{"compound": "BeHg₃Te₂S₂", "space_group": "Amm2, orthorhombic", "method": "HSE", "theoretical energy gap [eV]": 0.52}
{"compound": "La4Pd2Sn5", "space_group": "C2/m", "system": "(110) surface, 4.3 Å film", "method": "r2SCAN+SOC", "remark": "doubtful: it includes the strain energy of another functional's geometry", "surface formation energy [J m⁻²]": 1.04}
{"compound": "Ru₂Ni₃PtAl₆", "space_group": "P4/mmm, tetragonal", "system": "Al-site Ge (site 1 of 3), 4.17% Ge-doped", "method": "r2SCAN-L", "D(E) averaged from about 0.4 eV below to about 0.4 eV above E_F [states/eV per atom]": 0.397}
{"compound": "ScNi₄Ga", "space_group": "F4̄3m, cubic", "system": "Ni-site Mn, on 1 of 16 sublattice sites", "method": "WC", "D(E) averaged from about 0.4 eV below to about 0.4 eV above E_F [states/eV per atom]": 0.759, "spin polarization P close to the Fermi level [%]": -1.09, "total magnetic moment per cell [μB]": 3.274, "maximum site-projected spin moment [μB]": 2.697}
{"compound": "ordered In₀.₅Ga₀.₅As", "space_group": "Pmm2, orthorhombic", "system": "In-site Al (site 1 of 2), on 1 of 6 sublattice sites", "method": "r2SCAN+D3(BJ)", "energy of substitution [eV]": -0.53}
{"compound": "TiNiSi", "space_group": "P6̄2m, hexagonal", "system": "(101̄0) face, thickness t = 20.9 Å", "method": "r²SCAN", "D(E) averaged from about 0.2 eV below to about 0.2 eV above E_F [states/eV per atom]": 0.648}
{"compound": "InGa₃Al₃P₇", "space_group": "R3m, rhombohedral", "system": "neutral Ga vacancy defect (site 2 of 3), 42-atom simulation cell", "method": "HSE", "remark": "doubtful: the run may have ended in a false, metastable or unconverged electronic or spin state", "theoretical largest spacing between adjacent energy levels near the Fermi level [eV]": 0.879, "theoretical energy of the lowest unoccupied state relative to the highest occupied state [eV]": 0.000, "total magnetic moment per cell [μB]": 0.496, "maximum site-projected spin moment [μB]": 0.312}
{"compound": "Hf5ZrCo4", "space_group": "P4/mmm", "system": "(110) surface, 6.7 Å film", "method": "r²SCAN", "magnetic moment [μB per atom]": 0.16}
{"compound": "TiTe", "space_group": "I4₁md, tetragonal", "system": "neutral N in an interstitial position, 36-atom host supercell, Ti-rich regime", "method": "r²SCAN", "defect formation enthalpy ΔH_f [eV]": -0.33}
{"compound": "VPd₁₁", "space_group": "Cmmm, orthorhombic", "method": "MACE-MPA-0 (machine-learned potential)", "formation energy [eV/atom]": -0.12}
{"compound": "Ti₅Cu₃Al₂", "space_group": "P3m1, trigonal", "system": "neutral Al on the Ti site (site 4 of 5), 40-atom simulation cell", "method": "HISS", "D(E) averaged from about 0.4 eV below to about 0.4 eV above E_F [states/eV per atom]": 0.464}
{"compound": "Ta₄VMo", "space_group": "I4/mmm, tetragonal", "method": "HSE", "bulk modulus B [GPa]": 213}
{"compound": "Ti₄TaRu₃Cu₂", "space_group": "R3m, rhombohedral", "system": "(112̄0) face, thickness t = 8.7 Å", "method": "r2SCAN+rVV10", "work function φ [eV]": 4.45}
{"compound": "K₂HgSeTe", "space_group": "P2₁/m, monoclinic", "system": "(010) face, thickness t = 9.1 Å", "method": "HSE", "EA [eV]": 2.52}
{"compound": "Ba₉In₄", "space_group": "P1̄, triclinic", "system": "neutral In vacancy defect, 26-atom host supercell, In-rich regime", "method": "GGA-PBEsol", "defect formation enthalpy ΔH_f [eV]": 1.22}
{"compound": "MgTiPd", "space_group": "P4/nmm", "system": "neutral Ti vacancy, 54-atom cell", "method": "MS0", "D(E) averaged from about 0.4 eV below to about 0.4 eV above E_F [states/eV per atom]": 0.630}
{"compound": "PtNi₄Cu₄", "space_group": "I4/mmm, tetragonal", "method": "EAM (force field)", "Voigt–Reuss–Hill shear modulus [GPa]": 71.55, "Young's modulus E in the Hill approximation [GPa]": 188.2, "elastic modulus C11 [GPa]": 280.6, "elastic modulus C12 [GPa]": 77.37, "elastic modulus C13 [GPa]": 145.1, "elastic modulus C33 [GPa]": 227.7}
{"compound": "Y₂Ni₄AlGe₃", "space_group": "P4̄m2, tetragonal", "method": "DFT-LDA", "D(E) averaged from about 0.4 eV below to about 0.4 eV above E_F [states/eV per atom]": 0.617}
{"compound": "Fr₂AsCl₅", "space_group": "I4mm, tetragonal", "system": "neutral Cl vacancy defect (site 2 of 2), 32-atom simulation cell", "method": "r²SCAN", "average outward relaxation of the first-neighbor shell around the defect [angstrom]": -0.208, "maximum atomic displacement in the host lattice [angstrom]": 0.314}
{"compound": "Cd₄HgZnTe₆", "space_group": "Cm, monoclinic", "system": "neutral H in an interstitial position, 36-atom cell, μ_i = μ_i(pure element)", "method": "vdW-DF3-opt2", "remark": "doubtful: it includes the strain energy of another functional's geometry", "defect formation enthalpy ΔH_f [eV]": 1.36}
{"compound": "MnC₄N₆", "space_group": "P4₂/mnm, tetragonal", "method": "r²SCAN", "remark": "not the ground state", "maximum site-projected spin moment [μB]": 4.355, "observed": "MnC4N6 (Pnnm): ordered moment = 4.61 μB (for Mn, neutron powder diffraction)"}
{"compound": "Sc₃ZrSn₂", "space_group": "P4̄m2, tetragonal", "method": "vdW-DF2", "D(E) averaged from about 0.4 eV below to about 0.4 eV above E_F [states/eV per atom]": 0.885}
{"compound": "h-YInO₃", "system": "In-site W, on 1 of 6 sublattice sites", "method": "HSE", "unit-cell parameter a [angstrom]": 6.270, "c [angstrom]": 12.21, "⟨d⟩ from the doped site to its 5 NNs [angstrom]": 1.951, "ΔV_atom/V_atom [%]": -0.913}
{"compound": "InAlS2", "space_group": "C2", "method": "HSE", "remark": "doubtful: it includes the strain energy of another functional's geometry", "formation energy [eV/atom]": -0.85}
{"compound": "Sr₂PbGe₂", "space_group": "Cmmm, orthorhombic", "system": "(100) face, thickness t = 8.1 Å", "method": "r2SCAN+rVV10", "surface formation energy [J m⁻²]": 0.91}
{"compound": "ordered Sr₀.₇₅Ca₀.₂₅S", "space_group": "Cmmm, orthorhombic", "method": "HSE", "theoretical energy gap [eV]": 3.43}
{"compound": "TiRh3", "space_group": "Pm-3m", "system": "Cr substituting for Ti, 1 in 8", "method": "GGA-PBEsol", "D(E) averaged from about 0.4 eV below to about 0.4 eV above E_F [states/eV per atom]": 0.842}
{"compound": "NiAu₂Zn", "system": "film, in (110) orientation,, thickness of about 8 Å, with substitution of the outermost Au by Cu", "method": "r²SCAN", "work function φ [eV]": 4.46}
{"compound": "BaPd₂Ga", "space_group": "Pmmn, orthorhombic", "method": "GGA-PBEsol", "θ_D from elastic constants [K]": 193.6}
{"compound": "Ca₃CoIn₃Sn₂", "space_group": "P6̄2m, hexagonal", "system": "Sn-site Mg, on 1 of 6 sublattice sites", "method": "vdW-DF-cx", "D(E) averaged from about 0.4 eV below to about 0.4 eV above E_F [states/eV per atom]": 0.593}
{"compound": "Ca₅Pd₂", "space_group": "C2/c, monoclinic", "system": "(001) face, thickness t = 3.8 Å", "method": "DFT-LDA", "remark": "doubtful: it includes the strain energy of another functional's geometry", "surface formation energy [J m⁻²]": 0.74}
{"compound": "Ni3Pd3C2", "space_group": "C2", "method": "r2SCAN+rVV10", "remark": "doubtful: it includes the strain energy of another functional's geometry", "formation energy [eV/atom]": 0.15}